Calculations on BaCr2P2 in I4/mmm, tetragonal with PBE yield a mean atomic volume of 19.4 Å3/atom.
With r²SCAN, we obtain for Re3Be2Si4 in C2 a mean atomic volume of 12.1 Å3/atom.
Calculations on CuAu-ordered CuInTe2 in P-4m2 with r²SCAN yield a mean atomic volume of 30.4 Å3/atom. Measurements on CuInTe2 (I-42d) find a volume of 29.33 Å³/atom (diffraction).
Calculations on CaSnO3 in R-3 with PBE yield a mean atomic volume of 13.8 Å3/atom. In the lab, it shows a volume of 13.29 Å³/atom (diffraction).
Calculations on spinel Hf3N4 with PBE yield a mean atomic volume of 13.4 Å3/atom. As measured, Hf3N4 (I-43d) has a volume of 10.75 Å³/atom (diffraction).
With PBE, we obtain for MnF3 in Fd-3m, cubic a mean atomic volume of 17.7 Å3/atom. As measured, MnF3 (C2/c) has a volume of 12.55 Å³/atom (diffraction).
Calculations on RbAcV2O6 in P4/mmm, tetragonal with r2SCAN+U yield a mean atomic volume of 15.7 Å3/atom.
With r²SCAN, we obtain for LiRu2Sn in Fm-3m, cubic a mean atomic volume of 14.7 Å3/atom.
With r2SCANh, we obtain for HgSO4 in C2/c, monoclinic a mean atomic volume of 15.1 Å3/atom. As measured, HgSO4 (Pmn21) has a volume of 12.59 Å³/atom (diffraction).
Calculations on inverse trirutile Cr2MoO6 with HSE06 yield a mean atomic volume of 10.2 Å3/atom.
With HSEsol, we obtain for KAlTe2 in Pna21, orthorhombic a mean atomic volume of 35.5 Å3/atom.
Calculations on CaWN2 in P63/mmc, hexagonal with r²SCAN yield a mean atomic volume of 11.2 Å3/atom.
Calculations on TaNi3 in P4/mmm, tetragonal with r²SCAN yield a mean atomic volume of 12.0 Å3/atom. When TaNi3 (Pmmn) is measured, the volume is 12.34 Å³/atom (diffraction).
Calculations on FeNiP in P21/m, monoclinic with r²SCAN yield a mean atomic volume of 11.3 Å3/atom.
Calculations on hcp In (no spin) with PBE yield a mean atomic volume of 27.7 Å3/atom. As measured, In (I4/mmm) has a volume of 26.14 Å³/atom (diffraction).
Calculations on Cr3RuO6(OH)2 in C2/m, monoclinic with r²SCAN yield a mean atomic volume of 8.8 Å3/atom.
With r²SCAN, we obtain for ThPtAsN in P4/nmm, tetragonal a mean atomic volume of 18.5 Å3/atom.
With r²SCAN, we obtain for FeCo2B in Pnma, orthorhombic a mean atomic volume of 9.5 Å3/atom.
With r2SCAN+rVV10, we obtain for CrH(NH2)2 in C2/c, monoclinic a mean atomic volume of 8.0 Å3/atom.
With r²SCAN, we obtain for CsCuF4 in I4/mcm a mean atomic volume of 19.6 Å3/atom.
Calculations on Mn(OH)3 in P1, triclinic with r2SCAN+U+rVV10 yield a mean atomic volume of 7.4 Å3/atom.
Calculations on RbIn2NbSe6 in P1 with r2SCAN+rVV10 yield a mean atomic volume of 30.8 Å3/atom.
Calculations on LiTiTe2 in P-3m1, trigonal with r2SCAN+D4 yield a mean atomic volume of 23.5 Å3/atom.
Calculations on Ca2AgSi3 in Fmmm with PBE yield a mean atomic volume of 21.7 Å3/atom. In the lab, Ca2AgSi3 (Fmmm) shows a volume of 21.55 Å³/atom (diffraction).